1. GdFeO3-type barium zirconium sulfide: LDA formation energy from the elements -1.95 eV per atom
2. Cl₃CsIn (space group I4/m): RPBE volume per atom 38.0 Å³/atom
3. fcc palladium: r2SCAN+rVV10 net magnetic moment μ 0.42 μB per atom
4. TlBiTe2 (space group R-3m), on the r2SCAN+rVV10 structure: HSE06 calculated minimum vertical gap between the valence and conduction bands 0.67 eV
5. cubic BaZrO3 (space group Pm-3m): revTPSS formation energy from the elements -3.35 eV per atom; vs experiment: formation enthalpy -1780 kJ/mol (298 K, Barin's thermochemical tables)
6. strontium azide (space group Fddd): PBE+D3 lattice parameter a 6.155 angstrom, b lattice parameter 11.578 angstrom, length of lattice vector c 11.815 angstrom; vs experiment: a = 6.12, b = 11.546, c = 11.826 Å (single crystal, single-crystal X-ray diffraction, on the paper's own axes)
7. TlTiO(PO4) (space group Pna21): LDA (remark: of the electrons alone, at long wavelengths) refraction index 2.16, optical anisotropy Δn 0.0886
8. gamma-CuI (space group F-43m): PBE volume per atom 28.1 Å³/atom; vs experiment: volume 27.74 Å³/atom (diffraction)
9. chalcopyrite copper gallium telluride: r2SCAN+rVV10, at 300 K with vibrations volume per atom 27.2 Å³/atom
10. CdEr₂S₄ spinel: optB88-vdW lattice parameter a 11.178 angstrom; vs experiment: a = 11.135 Å (spinel)
11. lithium metasilicate (space group Cmc2₁): vdW-DF2 volume per atom 10.2 Å³/atom; vs experiment: volume 9.83 Å³/atom (298 K, diffraction)
12. β-disodium disulfide: vdW-DF-cx formation energy from the elements -0.89 eV per atom; vs experiment: formation enthalpy -398 kJ/mol (powder, 298.15 K, experimental value quoted from the National Bureau of Standards tables)
13. perovskite gadolinium manganite: RPBE longitudinal sound velocity 5.31 km s⁻¹, speed of sound (shear) 2.88 km s⁻¹, Debye temperature θ_D 412 K; vs experiment: Debye temperature 474 K (orthorhombic, 300 K)
14. zinc-blende cuprous chloride: r2SCAN+D3 (remark: without LO-TO splitting) ω_max(Γ) 168 cm^-1; vs experiment: highest zone-centre phonon 173 cm⁻¹ (single crystal, 80 K, Raman)
15. In₃Lu₅ (space group P6₃/mcm): r2SCAN+rVV10 formation energy from the elements -0.45 eV per atom
16. cerium tritelluride (space group Cmcm): PBE+D3 (remark: in its own antiferromagnetic order) net magnetic moment μ 0.00 μB per atom